Simulation summary

Within DFT-r2SCAN, K3ClI2 (space group P-3m1) (+2.4% biaxial strain in the (11-20) plane) is found to have an out-of-plane strain ε_⊥ for the (11-20) orientation of -1.831 %.
Within DFT-PBE, NbO4Sc (space group Cmmm) ((010) in-plane biaxial strain of +1.2%) is found to have a harmonic average of the effective mass of holes over crystal directions of 2.159 m0, a strain energy of 5.548 meV/atom and a mean in-plane stress (negative in compression) of 6.208 GPa.
MnRb2S2 (space group Ibam) was studied in DFT-PBEsol (remark: not the ground state), where its net magnetic moment μ equals 1.00 μ_B/atom.
Al2AsP (space group R-3m) was studied in DFT-r2SCAN, where its mean atomic volume equals 17.1 Å^3/atom.
Within DFT-PBEsol, BaO9Ru3Sr2 (space group P4/mmm) ((100) in-plane biaxial strain of -1%) is found to have a spin polarisation near the Fermi level of 0.25 % and a mean in-plane stress (negative in compression) of -2.329 GPa.
C2TaZr (space group R-3m) (under uniaxial strain of +2% in the [0001] direction) was studied in DFT-PBEsol, where its unit-cell edge length a equals 3.193 Å, its lattice parameter c equals 16.11 Å, its crystallographic density D_x equals 10.37 g/cm³, its average nearest-neighbor distance ⟨d_NN⟩ equals 2.259 Å, its smallest first-neighbour distance of tantalum equals 2.237 Å and its maximum first-shell bond length around tantalum equals 2.237 Å.
Within MS2, a sheet of ZrPtS2Se2 (+3% uniaxial strain along a shortest lattice vector) is found to have a calculated lowest direct bandgap of 1.362 eV.
Experimentally, unstrained HfO2 (P21/c) has a volume of 11.53 Å³/atom (diffraction). ferroelectric orthorhombic HfO2 (under uniaxial strain of +1% in the [100] direction) was studied in PET-MAD-S 1.6 (machine-learned potential), where its mean atomic volume equals 11.2 Å^3/atom.
Al3Pt2 (space group P-3m1) ((0001) in-plane biaxial strain of -0.8%) was studied in MEAM (force field) (remark: without LO-TO splitting), where its highest Γ-point phonon frequency equals 449 cm^-1.
Experimentally, AlN (P63mc) has a volume of 10.43 Å³/atom (diffraction). Within SevenNet-l3i5 (machine-learned potential), B1 AlN is found to have a mean atomic volume of 8.4 Å^3/atom.
Ni3Cu3Sn2 (space group Pm) (+1% uniaxial strain along [100]) was studied in DFT-r2SCAN, where its unit-cell edge length a equals 4.646 Å, its unit-cell edge length b equals 4.271 Å, its lattice parameter c equals 5.326 Å, its crystallographic density D_x equals 9.493 g/cm³, its average nearest-neighbor distance ⟨d_NN⟩ equals 2.572 Å and its smallest first-neighbour distance of copper equals 2.531 Å.
Measurements on ScN (Fm-3m) find a bulk modulus of 221 GPa (powder, synchrotron XRD in a diamond anvil cell to 53.9 GPa). ScN (space group P63mc) (on the lattice of InN) was studied in DFT (LDA), where its bulk modulus B_0 equals 107 GPa.
Within GFN1-xTB (tight binding), Ga4PAs2Sb (space group Amm2) (+1% uniaxial strain along [010]) is found to have a mean atomic volume of 24.9 Å^3/atom.
Cs2I6TiW (space group P-3m1) was studied in PET-MAD-S 1.6 (machine-learned potential) (remark: without LO-TO splitting), where its highest Γ-point phonon frequency equals 188 cm^-1.
As measured, unstrained MoS4W (alloy, P63/mmc) has a smallest direct gap of 1.92 eV (80 K, reflectance). Within HSE06@PBE, MoS4W (space group P-6m2) (under uniaxial strain of +1.5% in the [0001] direction) is found to have a calculated lowest direct bandgap of 2.048 eV.
CaCuP (space group P63/mmc) ((0001) in-plane biaxial strain of +0.75%) was studied in PET-MAD-S 1.6 (machine-learned potential), where its strain energy equals 1.288 meV/atom and its mean in-plane stress (negative in compression) equals 1.493 GPa.